Computed values

1. W2SSeTe2 in P3m1: DFT (LDA) (remark: doubtful: it includes the strain energy of another functional's geometry) formation energy -0.40 eV per atom
2. CoMnBaAs2 in I-4m2: vdW-DF-C09 (remark: doubtful) net magnetic moment 0.34 μB per atom
3. Cs2HfI6 in Fm-3m: DFT (PBEsol) formation energy -1.47 eV per atom
4. RuCoNiSi6 in I4mm: DFT (PBEsol) density of states within about 0.2 eV of the Fermi level 0.347 states/eV per atom
5. SnSi5C6 in P3m1, -1.2% biaxial strain in the (10-10) plane: DFT (PBEsol) lattice constant c 15.42 Å, density 4.149 g/cm³, mean distance to the nearest neighbour 1.885 Å, shortest distance from Sn to its first shell of neighbours 2.036 Å, longest distance from Sn to its first shell of neighbours 2.162 Å, strain normal to the (10-10) plane 0.485 %
6. Cs2NaSbCl6 double perovskite in Fm-3m: B3LYP computed smallest direct gap 4.549 eV
7. Ti5HfC3N3 in Pm, +4.5% shear strain between [001] and [010]: GFN1-xTB (tight binding) energy relative to the unstrained cell 7.216 meV/atom, shear stress 5.219 GPa
8. Ca2K3SbO6 in Fddd, +1.12% shear strain between [001] and [010]: DFT (PBEsol) (remark: doubtful: the k-points may have missed a band edge, or a crossing of bands) hole mass (harmonic mean over directions) 3.106 m_e
9. OsCrO6 in P4/mbm, +0.5% biaxial strain in the (001) plane: DFT (PBEsol) density of states within about 0.4 eV of the Fermi level 0.460 states/eV per atom, energy relative to the unstrained cell 0.530 meV/atom, mean in-plane stress, positive in tension 1.382 GPa
10. BiAsSTe2 in R3m: hybrid DFT (HSE06) computed band gap 0.29 eV
11. Ga5BP6 in P3m1: PET-OMat-S (machine-learned potential) (remark: without LO-TO splitting) highest zone-center phonon frequency 707 cm⁻¹
12. LiOH in P4/nmm, +1% biaxial strain in the (001) plane: PET-OMat-S+D3(BJ) (machine-learned potential) volume 8.5 Å³ per atom [measured: unstrained LiOH (P4/nmm): volume = 9.08 Å³/atom (diffraction)]
13. Ta2ScLaSe8 in Cm: MACE-MPA-0 (machine-learned potential) volume 28.0 Å³ per atom
14. bct Sn in I4/mmm: PBE+D3 volume 27.8 Å³ per atom [measured: volume = 29.51 Å³/atom (diffraction)]
15. Sc2O2Se in I4/mmm: DFT (PBE) mean electron effective mass 3.20 electron masses
16. Ag in Fm-3m: DFT (PBEsol) density of states within about 0.2 eV of the Fermi level 0.263 states/eV per atom, mean Fermi velocity 14.21 10⁵ m/s, shear modulus (Hill average) 34.82 GPa, Young's modulus (Hill average) 95.14 GPa, elastic constant C11 143.0 GPa, elastic constant C12 106.0 GPa [measured: shear modulus = 28 GPa (approximate), Young's modulus = 76 GPa (fcc, annealed), C11 = 124 GPa (single crystal, 300 K), C12 = 93.4 GPa (single crystal, 293 K)]
17. W in Fm-3m: DFT (LDA) density 19.36 g/cm³, mean distance to the nearest neighbour 2.815 Å, lattice constant a 3.981 Å, mean distance from the W site to its 12 nearest neighbours 2.815 Å [measured: W (cubic, Im-3m): density = 19.3 g/cm³; W (γ (fcc, A1), Fm-3m): a = 4.13 Å (film, 298 K)]
18. ZnCuMg2O4 in P4/mmm, on the lattice of Mg2CdZnO4: HSE03 largest spin moment on one atom 0.120 μB
19. W4MoN5 in P-6m2, +0.5% uniaxial strain along [0001]: DFT (r2SCAN) volume 10.3 Å³ per atom
20. BiSbS3, nanosheet: r2SCAN+SOC (remark: doubtful) electron affinity 5.31 eV
21. GaPbGeH in P3m1: DFT (PBEsol) density 7.932 g/cm³, lattice constant a 4.208 Å, lattice constant c 4.786 Å, mean distance from the Pb site to its 3 nearest neighbours 2.458 Å
22. GeSi5N8 in Pm, +1% uniaxial strain along [010]: DFT (r2SCAN) volume 10.8 Å³ per atom
23. VCu3Se2S2 in Cmm2, +2.4% biaxial strain in the (010) plane: DFT (r2SCAN) hole mass (harmonic mean over directions) 0.682 m_e, energy relative to the unstrained cell 5.660 meV/atom, mean in-plane stress, positive in tension 1.906 GPa
24. CoRu5Mo2 in Amm2, +2% biaxial strain in the (010) plane: MACE-MPA-0 (machine-learned potential) volume 14.4 Å³ per atom
25. W2NbTaO8 in Cmm2, +2% biaxial strain in the (010) plane: PET-OMat-S (machine-learned potential) (remark: doubtful: it relaxed to a cell whose proportions differ from the given one's by over 8%) volume 13.0 Å³ per atom
26. TaRuIrCo in Pmmm, -1.6% uniaxial strain along [100]: MS2 density of states within about 0.2 eV of the Fermi level 0.744 states/eV per atom, mean Fermi velocity 3.982 10⁵ m/s
27. AuSbS2 in C2/m: PBE+D3 density of states at the Fermi level 0.226 states/eV per atom, mean Fermi velocity 8.375 10⁵ m/s
28. Ga2InAs3 in I-4m2, +2.4% biaxial strain in the (001) plane: PET-OMAD-S (machine-learned potential) lowest optical phonon at the zone centre (negative if imaginary) 56.30 cm⁻¹
29. Fe12NdB6 in R-3m: DFT (PBE) formation energy -0.28 eV per atom
30. tetragonal TiPbO3, -0.8% uniaxial strain along [110]: DFT (PBEsol) hole mass (harmonic mean over directions) 0.470 m_e, energy relative to the unstrained cell 0.253 meV/atom, uniaxial stress, positive in tension -1.130 GPa
31. rutile GeO2: hybrid DFT (HSE06) computed smallest direct gap 3.689 eV [measured: band gap = 4.68 eV (rutile, 10 K, optical absorption)]
32. TaWTe4, nanosheet: SevenNet-0 (machine-learned potential) formation energy -0.32 eV per atom